Simulation summary

K₂Te (space group Fm-3m, cubic) by LDA -> calculated max. energy gap near EF 1.943 eV, calculated energy of the lowest unoccupied state relative to the highest occupied state 1.943 eV
alpha-quartz SiO2 (space group P3121) by PBE+D4 -> calculated max. energy gap near EF 6.332 eV, calculated energy of the lowest unoccupied state relative to the highest occupied state 6.332 eV [experiment: band gap = 9.0 eV (quartz, approximate)]
SiGe (space group Cm), neutral Si-on-Ge antisite (site 3 of 5), 30-atom cell by HSE06@PBE -> calculated max. energy gap near EF 1.112 eV, calculated energy of the lowest unoccupied state relative to the highest occupied state 1.112 eV [experiment: Si0.5Ge0.5 (alloy, amorphous): optical gap = 1.45 eV (film, hydrogenated a-Si,Ge:H, about 50 at.% Ge, glow discharge, Tauc plot)]
Ruddlesden–Popper Sr₄Ti₃O₁₀, N atom occupying an O lattice site (N(O)) (site 1 of 4), 10% N substitution by revTPSS (remark: doubtful) -> calculated max. energy gap near EF 0.563 eV [experiment: Sr4Ti3O10 (I4/mmm): band gap = 3.39 eV (film, 49.3 nm, in the basal plane, ellipsometry and reflectivity)]
LiNbO3-type LiTaO₃, neutral antisite Li on the Ta sublattice (Li(Ta)), supercell size: 40 atoms by r2SCAN+D3(BJ) -> calculated max. energy gap near EF 2.428 eV, calculated energy of the lowest unoccupied state relative to the highest occupied state 0.000 eV [experiment: undoped LiTaO3 (R3c): band gap = 4.7 eV]
B₂NP (space group P3m1, trigonal), neutral antisite P on the N sublattice (P(N)), supercell size: 36 atoms by PBE0@PBE -> calculated max. energy gap near EF 1.588 eV, calculated energy of the lowest unoccupied state relative to the highest occupied state 1.588 eV
WSeTe (space group P6₃mc, hexagonal), Cl atom occupying a Se lattice site (Cl(Se)), 1 of 8 replaced by LDA -> calculated max. energy gap near EF 0.561 eV, calculated energy of the lowest unoccupied state relative to the highest occupied state 0.000 eV
ordered InSe₀.₂₅S₀.₇₅ (space group Pm, monoclinic), Br atom occupying a Se lattice site (Br(Se)), 1 of 4 replaced by LDA (remark: doubtful) -> calculated max. energy gap near EF 0.851 eV
CuAu-ordered Al₀.₅Ga₀.₅N by B3LYP -> calculated max. energy gap near EF 4.654 eV, calculated energy of the lowest unoccupied state relative to the highest occupied state 4.654 eV
In₃P₂As (space group Cm, monoclinic) by r2SCAN -> calculated max. energy gap near EF 0.714 eV, calculated energy of the lowest unoccupied state relative to the highest occupied state 0.714 eV
BeSO4 (space group I-4) by PBEsol -> calculated max. energy gap near EF 7.011 eV, calculated energy of the lowest unoccupied state relative to the highest occupied state 7.011 eV
GeSi5N8 (space group Pm), C substituting for N (site 7 of 8), 12.5% C by HSE06@PBE -> calculated max. energy gap near EF 2.497 eV, calculated energy of the lowest unoccupied state relative to the highest occupied state 1.493 eV, M_tot per cell 1 Bohr magnetons, maximum spin magnetic moment on a single atom 0.223 Bohr magnetons
4H-ZnS (space group P63mc), In substituting for Zn (site 1 of 2), 6.25% In by B3LYP -> calculated max. energy gap near EF 2.186 eV, calculated energy of the lowest unoccupied state relative to the highest occupied state 0.000 eV [experiment: undoped ZnS (4H, P63mc): band gap = 3.85 eV]
Tl3VSe4 (space group I-43m), I substituting for Se, 1 in 16 by LDA -> calculated max. energy gap near EF 1.288 eV, calculated energy of the lowest unoccupied state relative to the highest occupied state 0.000 eV
Pd₃P₂S₈ (space group P-3m1, trigonal), In atom occupying a Pd lattice site (In(Pd)), 11.1% In substitution by HSE06@PBE -> calculated max. energy gap near EF 1.421 eV, calculated energy of the lowest unoccupied state relative to the highest occupied state 0.627 eV, M_tot per cell 1 Bohr magnetons, maximum spin magnetic moment on a single atom 0.167 Bohr magnetons [experiment: undoped Pd3P2S8 (trigonal, P-3m1): optical gap = 2.2 eV (approximate)]
KCu₃O₂ (space group R-3m, rhombohedral), neutral Cu self-interstitial (Cuᵢ), supercell size: 24 atoms by PBE+D3 -> calculated max. energy gap near EF 1.051 eV, calculated energy of the lowest unoccupied state relative to the highest occupied state 0.000 eV
GaTe, neutral Ga vacancy (V(Ga)) (site 3 of 3) in a sheet, supercell size: 36 atoms by PBE+D3 -> calculated max. energy gap near EF 1.056 eV, calculated energy of the lowest unoccupied state relative to the highest occupied state 0.000 eV
ordered In₁.₅Ga₀.₅O₃ (space group R3, rhombohedral), neutral In vacancy (V(In)) (site 2 of 3), supercell size: 40 atoms by PBE -> calculated max. energy gap near EF 1.065 eV, calculated energy of the lowest unoccupied state relative to the highest occupied state 0.000 eV
Ge3Si3N8 (space group C2), neutral N vacancy (site 3 of 4), 28-atom cell by HSE06@PBE -> calculated max. energy gap near EF 1.665 eV, calculated energy of the lowest unoccupied state relative to the highest occupied state 0.997 eV, M_tot per cell 1 Bohr magnetons, maximum spin magnetic moment on a single atom 0.195 Bohr magnetons
Ge₅HfN₈ (space group I-4, tetragonal), Al atom occupying a Ge lattice site (Al(Ge)) (site 2 of 2), 1 of 10 replaced by HSEsol -> calculated max. energy gap near EF 2.907 eV, calculated energy of the lowest unoccupied state relative to the highest occupied state 0.000 eV, M_tot per cell 1 Bohr magnetons, maximum spin magnetic moment on a single atom 0.073 Bohr magnetons
BiScSTe₂, two-dimensional structure by HSE03 -> calculated max. energy gap near EF 1.255 eV, calculated energy of the lowest unoccupied state relative to the highest occupied state 1.255 eV
Mg2LaTe3F (space group P-6m2), under +1.6% of biaxial strain in the (0001) plane (on the ordered crystal's own axes) by HSE06+D3(BJ) -> calculated max. energy gap near EF 2.182 eV, calculated energy of the lowest unoccupied state relative to the highest occupied state 2.182 eV
ordered Mg₀.₅Zn₀.₅Se (space group P3m1, trigonal), neutral antisite Se on the Zn sublattice (Se(Zn)), supercell size: 36 atoms by HSE06@PBE -> calculated max. energy gap near EF 1.881 eV, calculated energy of the lowest unoccupied state relative to the highest occupied state 1.881 eV
ZrSn₃S₈ (space group R-3m, rhombohedral), I atom occupying a S lattice site (I(S)) (next to 3 Sn), 1 of 32 replaced by PBE -> calculated max. energy gap near EF 0.601 eV, calculated energy of the lowest unoccupied state relative to the highest occupied state 0.000 eV